Calculated properties

Task: estimate the DFT-HSE06 result for YGa (Cmcm).
Answer: E_f -0.8 eV atom⁻¹
Measurements on it find a formation enthalpy of -140 kJ/mol (powder, high-temperature direct synthesis calorimetry).